With r²SCAN, we obtain for ScNiCu (space group Pnma) a formation energy of -0.33 eV per atom.
With Boltzmann equation in r²SCAN+rVV10, we obtain for Sr$_2$Ca$_2$Sb$_2$O (space group I4/mmm) a share of the lattice thermal conductivity that is tunnelling between modes at 300 K by the Boltzmann equation in r2SCAN of 2.95 %, a ratio of the best direction's lattice thermal conductivity to the worst's at 300 K by the Boltzmann equation in r2SCAN of 2.81, a lattice thermal conductivity in its worst direction at 300 K by the Boltzmann equation in r2SCAN of 2.05 W/(m K), a mean width of the phonons, as a share of their frequency, at 300 K by the Boltzmann equation in r2SCAN of 2.46 % and a mean lattice thermal conductivity at 300 K by the Boltzmann equation in r2SCAN of 4.53 W/(m K).
Calculations on Hf2Ni3As3 (space group Pnma) with r²SCAN yield a bulk modulus of 164 GPa.
With r²SCAN, we obtain for Zr$_2$O (11$\bar{2}$2) (space group P312) a work function of 3.46 eV.
Calculations on MnRhAs (space group P$\bar{6}$2m) with r²SCAN yield a largest atomic moment of 3.94 μB, a magnetisation of 0.00 T, a size of the spin polarisation at Fermi level of 0.00 % and a lead of parallel spins over the best other order of -15 meV per magnetic atom. Experimentally, MnRhAs (P-62m) has an ordered moment of 3.55 μB (for Mn, roughly, at 6 K, by neutron diffraction).
Calculations on Ag$_2$ZnSiS$_4$ (space group Pc) with HSE yield a calculated least direct gap of 3.07 eV. As measured, it has an optical gap of 3.28 eV.
Calculations on YCuSi$_2$ (space group C2/m) with r²SCAN yield a volume of 16.8 Å³ per atom.
With Ziman's formula (on r²SCAN's electron-phonon coupling, with PBEsol's spin-orbit correction), we obtain for Sc$_3$TaN$_4$ (space group P6$_3$/mmc) (spin-orbit: if heavy) a rise of the phonon-limited resistivity with temperature at 300 K in r2SCAN, with any correction for spin-orbit coupling of 0.564 % per K.
Calculations on BaZnCl4 (space group Pbcn) with Slack's formula on r²SCAN's elastic constants yield a lattice thermal conductivity at 300 K by Slack's formula of 0.4 W/(m K).
With r²SCAN+U, we obtain for orthorhombic LaFeO$_3$ (space group Pnma) a formation energy of -2.85 eV per atom. In experiments on it, the formation enthalpy is -1374 kJ/mol (298 K).
Calculations on AgZn2InSe4 (space group I-42m) with r²SCAN yield a lattice thermal conductivity in its best direction at 300 K by the Boltzmann equation in r2SCAN of 2.68 W/(m K).
With r²SCAN, we obtain for Cu$_2$GeTeS$_2$ (space group Imm2) (remark: without LO-TO splitting) a highest zone-center phonon of 369 cm⁻¹.
Calculations on AuScO$_2$ (space group R$\bar{3}$m) with HSE yield a calculated least direct gap of 2.95 eV, a density of 8.23 g/cm³ and an energy above competing phases of 18 meV/atom.
Calculations on LiNbO3-type PbNiO$_3$ with r²SCAN yield a formation energy of -1.08 eV per atom.
With r²SCAN, we obtain for Dy$_9$Al$_5$S$_{21}$ (space group R3) (remark: 4f levels left out) a calculated band gap of 2.80 eV.
With HSE, we obtain for CaGeTe$_2$ (space group Pm) a calculated least direct gap of 1.41 eV.
With r²SCAN, with independent particles, we obtain for Pr3Ni4Si4 (space group Immm) (gap: HSE06, wavelength: 193, period: 100, width: 30, height: 150) a film's refractive index n at 193 nm of 1.79 and a film's extinction coefficient k at 193 nm of 2.12.
Calculations on Ti$_3$SnC$_2$ MAX phase with r²SCAN, for the best-conducting or the mean polarisation (remark: above a zero of ε1 at 0.84 eV that is too damped to count) yield an energy of the lowest plasmon for the best-conducting or the mean polarisation of 16.19 eV.
With r²SCAN+rVV10, we obtain for CsNdHgTe$_3$ (130) (space group Cmcm) a surface energy of 0.35 J/m².
Calculations on CuPS$_3$ (space group P4$_2$/mnm) with r²SCAN yield a calculated band gap of 1.41 eV. Experiment gives CuPS3 (P42/mnm) a band gap of 2.2 eV (298 K, UV-vis diffuse reflectance).
With HSE, we obtain for NdPdCl (space group P-3m1) (remark: 4f levels left out) a calculated least direct gap of 1.19 eV.
Calculations on BaAu$_2$SiSe$_4$ (space group I222) with r²SCAN yield a volume of 27.8 Å³ per atom.
With Boltzmann equation in r²SCAN+U, we obtain for CuV$_2$O$_6$ (space group P$\bar{1}$) a share of the lattice thermal conductivity that is tunnelling between modes in r2SCAN+U at 300 K of 7.59 % and a mean width of the phonons, as a share of their frequency, in r2SCAN+U at 300 K of 2.8 %.
With r²SCAN, we obtain for Al$_2$SiTe (space group I$\bar{4}$2d) a volume of 26.4 Å³ per atom.